Simulation summary

Within vdW-DF-cx, rhombohedral ordered Na$_{0.5}$Li$_{0.5}$Ta$_{0.5}$Nb$_{0.5}$O$_3$ (R3) (-0.75% biaxial strain in the (0001) plane) is found to have a mean electron mass of 1.09 electron masses.
alpha-bismuth triborate (-2.4% uniaxial strain along [001]) was studied in DFT-PBEsol, where its static permittivity equals 8.6. Experimentally, unstrained BiB3O6 (α, C2) has a static permittivity of 12 (single crystal, 298 K, eps11 component, constant stress, impedance method).
Within DFT-PBE, orthorhombic Rh$_3$Li (Imm2) is found to have a density of states within about 0.2 eV of the Fermi level of 0.908 states/eV per atom and a mean Fermi velocity of 4.009 10⁵ m/s.
ZnZrI6 (R3) (+3% shear strain between [11-20] and [1-100]) was studied in PET-OMat-S+D3(BJ) (machine-learned potential), where its energy relative to the unstrained cell equals 0.720 meV/atom and its shear stress equals 0.212 GPa.
cubic zinc sulphate (ZnSO$_4$) (F-43m) was studied in DFT-PBE, where its energy of formation equals -1.37 eV per atom. Experiment gives ZnSO4 (Pnma) a formation enthalpy of -983 kJ/mol (powder, standard thermochemical table).
FeCoPtNi (Pmmm) was studied in DFT-PBEsol, where its lattice constant a equals 3.588 Å, its lattice constant b equals 3.606 Å, its lattice constant c equals 3.682 Å, its density equals 12.84 g/cm³ and its mean distance to the nearest neighbour equals 2.544 Å.
rocksalt germanium selenide was studied in DFT-PBE, where its volume equals 23.3 Å³ per atom. In the lab, GeSe (Pnma) shows a volume of 22.57 Å³/atom (diffraction).
tetragonal ordered SnZr$_{0.5}$Ti$_{0.5}$O$_3$ (P4mm) was studied in DFT-r2SCAN, where its theoretical band gap equals 1.85 eV.
SnSi3 (R3m) (+3% uniaxial strain along [0001], other dimensions held) was studied in DFT-PBE, where its energy relative to the unstrained cell equals 9.659 meV/atom and its uniaxial stress, positive in tension equals 4.215 GPa.
A15 V$_3$Ge was studied in AM05, where its volume equals 13.0 Å³ per atom. When V3Ge (Pm-3n) is measured, the volume is 13.69 Å³/atom (diffraction).
Within DFT-r2SCAN, monoclinic InScYN$_3$ (C2/m) (at 16 GPa) is found to have a longest distance from Sc to its first shell of neighbours of 2.310 Å and a change in volume of -7.181 %.
HfTaWC (P-6m2) was studied in LAK (remark: doubtful: it includes the strain energy of another functional's geometry), where its energy of formation equals -0.19 eV per atom.
Within DFT-HSE06, pyrochroite H$_2$MnO$_2$ (P-3m1) (remark: not the ground state) is found to have a theoretical band gap of 2.81 eV.
tetragonal AlMnLa$_2$O$_6$ (P4/mmm) (at 12 GPa) was studied in DFT-PBE, where its volume equals 10.8 Å³ per atom.
hexagonal AgLa$_3$SiS$_7$ (P6$_3$) (-1.5% biaxial strain in the (0001) plane) was studied in SevenNet-l3i5 (machine-learned potential), where its energy relative to the unstrained cell equals 3.064 meV/atom and its mean in-plane stress, positive in tension equals -1.403 GPa.
alpha-PbO2 (Pbcn) was studied in DFT-PBEsol, where its lattice constant a equals 5.072 Å, its lattice constant b equals 5.929 Å, its lattice constant c equals 5.480 Å, its density equals 9.640 g/cm³, its mean distance to the nearest neighbour equals 2.145 Å and its shortest distance from Pb to its first shell of neighbours equals 2.145 Å. As measured, it has a = 4.948, b = 5.951, c = 5.497 Å (diffraction, on the paper's own axes) and a density of 9.8 g/cm³ (α (columbite), X-ray).
Within PBE+D3, SnSSe (C2) (I212121 order) (remark: doubtful: it relaxed to a cell whose proportions differ from the given one's by over 8%) is found to have a volume of 29.6 Å³ per atom.
hexagonal Co$_2$Fe (P-6m2) (+2.4% biaxial strain in the (0001) plane) was studied in EAM (force field), where its volume equals 11.6 Å³ per atom.
Within PET-OMat-S (machine-learned potential), tetragonal MnVC (I-4m2) is found to have a shear modulus (Hill average) of 79.92 GPa, a Young's modulus (Hill average) of 197.5 GPa, an elastic constant C11 of 379.6 GPa, an elastic constant C12 of 72.59 GPa, an elastic constant C13 of 42.26 GPa and an elastic constant C33 of 155.9 GPa.
hexagonal SbBN$_2$ (P-6m2) was studied in rev-vdW-DF2, where its energy of formation equals 1.70 eV per atom.
trigonal AuAsPF (P3m1) was studied in PET-MAD-S 1.6 (machine-learned potential) (remark: doubtful: it includes the strain energy of another functional's geometry), where its energy of formation equals -0.25 eV per atom.
Zr$_2$CAl MAX phase (P6$_3$/mmc) was studied in revPBE, where its density of states within about 0.2 eV of the Fermi level equals 0.330 states/eV per atom.
In8SeSTe6 (Cmm2) (at 2 GPa) was studied in DFT-r2SCAN, where its volume equals 29.7 Å³ per atom.
orthorhombic ordered In$_{0.5}$Ga$_{0.5}$Te (I222) (at 4 GPa) was studied in PBE+rVV10L, where its volume equals 26.5 Å³ per atom.
Within DFT-r2SCAN, hexagonal cupric oxide (CuO) (P6$_3$mc) is found to have a density of states within about 0.2 eV of the Fermi level of 1.083 states/eV per atom and a mean Fermi velocity of 2.457 10⁵ m/s.
Within DFT (LDA), VO (I4/mmm) (+3.6% shear strain between [110] and [001]) is found to have a density of states within about 0.4 eV of the Fermi level of 0.799 states/eV per atom, a largest spin moment on one atom of 1.411 μB, an energy relative to the unstrained cell of -2.132 meV/atom and a shear stress of -2.167 GPa.
Within DFT-PBEsol, rhombohedral Ni$_3$SO$_6$ (R3) is found to have a volume of 9.0 Å³ per atom.
β-HGaO2 (Pmn21) (+2% biaxial strain in the (001) plane, other dimensions held) was studied in DFT-PBEsol, where its theoretical band gap equals 2.94 eV. When HGaO2 (Pnma) is measured, the band gap is 5.27 eV (film).
Within RPBE, cubic ordered CaZr$_{0.5}$Ti$_{0.5}$O$_3$ (Fm-3m) is found to have a theoretical smallest direct gap of 2.466 eV.
rhombohedral ordered ZnSe$_{0.5}$Te$_{0.5}$ (R3m) was studied in DFT-PBEsol, where its volume equals 25.2 Å³ per atom.
Within DFT-r2SCAN, FeCo6Pt7 (P4/mmm) is found to have a density of states within about 0.4 eV of the Fermi level of 0.809 states/eV per atom, a spin polarisation near the Fermi level of -62.64 % and a largest spin moment on one atom of 3.282 μB.
Within PET-MAD-S 1.6 (machine-learned potential), B20 NiSi (P213) is found to have a volume of 11.2 Å³ per atom. Experiment gives NiSi (Pnma) a volume of 12.10 Å³/atom (diffraction).